Computed values

At the DFT (PBEsol) level, PtCoSn in C2/m shows a bulk modulus of 180 GPa.

At the r2SCAN meta-GGA level, SC16 aluminium arsenide (using the GaAs cell parameters) shows a bulk modulus of 75 GPa. Measurements on unstrained AlAs (zincblende, F-43m) find a bulk modulus of 74 GPa.

According to BEEF-vdW, LaMg2Si2 in P-3m1 has a bulk modulus of 56 GPa.

At the HSE06 hybrid DFT level, Ga2Al2P3Sb in Cm shows a bulk modulus of 78 GPa.

According to SevenNet-l3i5+D3(BJ) (machine-learned potential), LuScH2Br4 in P-6 has a bulk modulus of 37 GPa.

At the PET-OMat-S (machine-learned potential) level, FeSbO4 (iron(III) antimonate) in C2 shows a bulk modulus of 16 GPa.

According to HSE06 hybrid DFT, Sc3Cu2Zn in P4/mmm has a bulk modulus of 85 GPa.

At the PET-MAD-S 1.6 (machine-learned potential) level, MgZn3C4N8 in R-3m shows a bulk modulus of 114 GPa.

At the PET-OMAD-S (machine-learned potential) level, Al3N2P in Cmc21 shows a bulk modulus of 148 GPa.

At the r2SCAN meta-GGA level, MgSiN2 (magnesium silicon nitride) in Cm shows a bulk modulus of 187 GPa. Experimentally, MgSiN2 (Pna21) has a bulk modulus of 184 GPa (powder).

According to DFT (PBEsol), Ag3Mn3VSe8 in R-3m has a bulk modulus of 67 GPa.

According to BLYP, CsBrF2 in P63/mmc has a bulk modulus of 13 GPa.